formula	symmetry	case	theory	remark	result	lab value
hexagonal TiSiC2	P6_3mc, No. 186	point defect H_i^0, 32-atom cell	DFT-PBEsol	doubtful	net spin magnetic moment per cell 0.003 μ_B; highest spin magnetic moment among all atomic sites 0.001 μ_B	-
Co2NiSi6	I4/mmm	-	DFT-r2SCAN	-	V/N 13 Å³/atom	-
PtSn4	Ccce	(110) surface, 8.5 Å film	PW91	-	vacuum work function 4.2 eV	PtSn4 (orthorhombic PtSn4, Ccce): work function 4.7 eV (film, (010) face, photoemission secondary electron cut-off)
orthorhombic HfSiTe4(110)	Cmc2_1, No. 36	7.6 Å film	DFT-HSE06	-	calculated minimum direct band gap 0.897 eV	-
orthorhombic CoNiGe2(010)	Pmc2_1, No. 26	5.9 Å film	DFT-r2SCAN	-	E_surf 2.0 J/m²	-
GaAlN2	R3m	-	DFT-PBEsol	-	calculated maximum gap around the Fermi energy 2.667 eV; calculated energy of the lowest unoccupied state relative to the highest occupied state 2.667 eV	-
monoclinic Fe2STe	P2_1/m, No. 11	-	PBE+D3(BJ)	doubtful	mean interlayer distance 5.787 Å	-
2H-WTe2	P63/mmc	sheet, 2 layers	rev-vdW-DF2	-	valence band maximum below the vacuum level 4.8 eV	-
In3GaSe3S	Pm	-	PET-OMat-S+D3(BJ) (machine-learned potential)	without LO-TO splitting	top zone-centre optical mode 282 cm-1	-
orthorhombic In3GaAs4	Amm2, No. 38	-	DFT-PBE	-	V/N 28 Å³/atom	-
orthorhombic GeSiO4	C222_1, No. 20	-	DFT-PBE	-	a 7.180 Å; b 7.189 Å; lattice parameter c 7.114 Å; calculated density 2.979 g/cm³; avg. NN distance rNN 1.655 Å; shortest interatomic distance 1.635 Å	-
monoclinic GeSi7	C2/m, No. 12	point defect v_Si^0 (site 1 of 7), 32-atom cell, Ge-rich	DFT (LDA)	doubtful: it includes the strain energy of another functional's geometry	defect formation energy 3.0 eV	-
anti-CdI2-type dititanium monoxide(10-10)	-	12.9 Å film	PET-OMat-S (machine-learned potential)	-	E_surf 2.1 J/m²	-
rhombohedral Cd2SeTe	R3m, No. 160	-	HSE06@PBE	-	calculated minimum direct band gap 0.880 eV	-
tetragonal germanium(IV) selenide(110)	I-42d, No. 122	8.5 Å film	DFT-HSE06	-	calculated minimum direct band gap 2.439 eV	bulk GeSe2 (P21/c): band gap 2.5 eV (crystalline)
chalcopyrite MgSiN2	I-42d	(110) surface, 8.2 Å film	PW91	doubtful: it includes the strain energy of another functional's geometry	E_surf 2.0 J/m²	-
tetragonal CsK2RbI2Br2	I-4m2, No. 119	-	DFT-PBE	-	V/N 48 Å³/atom	-
cubic cesium hexaiodohafnate	Fm-3m, No. 225	point defect v_Hf^0, 36-atom cell, from the pure elements	revPBE	doubtful: it includes the strain energy of another functional's geometry	defect formation energy 7.5 eV	-
tetragonal Li2ScInO4(100)	I-4m2, No. 119	8.5 Å film	DFT-PBE	-	valence band maximum below the vacuum level 5.3 eV	-
MgZn3O4	Amm2	(010) surface, 11.9 Å film	DFT-PBE	doubtful: the gap is so narrow that the bands may be crossed or inverted	calculated minimum direct band gap 0.091 eV	Mg0.25Zn0.75O (alloy, wurtzite, P63mc): band gap 3.8 eV (film, 300 K, optical absorption)
tetragonal TaNbRu2(110)	P4/mmm, No. 123	8.7 Å film	DFT-r2SCAN	-	electronic DOS in a window of about ±0.2 eV centered on the Fermi energy 0.941 states/eV per atom	-
nickel(111)	-	8.0 Å film	PW91	-	E_surf 1.9 J/m²	Ni (Fm-3m): mean surface energy 1.94 J/m² (at melting point, in vacuum, zero creep)
tetragonal Ta2Se	P4/nmm, No. 129	point defect Nb_Ta (8-fold site), 1 in 16	PBE+D3(BJ)	-	electronic DOS in a window of about ±0.4 eV centered on the Fermi energy 0.533 states/eV per atom	-
orthorhombic PdNiGe2(010)	Pmc2_1, No. 26	18.0 Å film	DFT-r2SCAN	-	calculated bandgap energy 0.0 eV	-